Computed values

crystal & space group & observed & functional & remark & result \\
\hline
Ir2S3 (iridium sulfide) & Pbcn, #60 & - & RPBE & - & lattice constant a 8.582 Å; lattice constant b 6.092 Å; lattice constant c 6.227 Å \\
LuAu2 & I4/mmm & a = 3.623, c = 8.875 Å (MoSi2 type) & DFT-PBE & - & lattice constant a 3.684 Å; lattice constant c 8.982 Å \\
chalcopyrite ZnSiP2 & - & a = 5.4, c = 10.441 Å (chalcopyrite, 298 K) & PBE+D3 & - & lattice constant a 5.353 Å; lattice constant c 10.416 Å \\
Co3Sn2S2 & R-3m & a = 5.367 Å (rhombohedral) & rVV10 & - & lattice constant a 5.446 Å; lattice constant c 13.272 Å \\
inverse spinel NiFe2O4 & Imma & - & optB86b-vdW & - & lattice constant a 5.841 Å; lattice constant b 5.890 Å; lattice constant c 8.227 Å \\
rhombohedral CsGeCl3 & R3m, #160 & - & r²SCAN+rVV10 & - & lattice constant a 7.573 Å; lattice constant c 9.294 Å \\
Y2Mo4O15 (yttrium molybdenum oxide) & P21/c, #14 & a = 6.811, b = 9.583, c = 10.512 Å (monoclinic, single crystal, 293 K, single-crystal X-ray diffraction, on the paper's own axes) & PBE+D3 & D3 may have made this false & lattice constant a 6.840 Å; lattice constant b 9.617 Å; lattice constant c 10.565 Å; cell angle β 105.42 degrees \\
rock-salt ThC & Fm-3m, #225 & a = 5.34 Å (fcc) & vdW-DF3-opt2 & - & lattice constant a 5.326 Å \\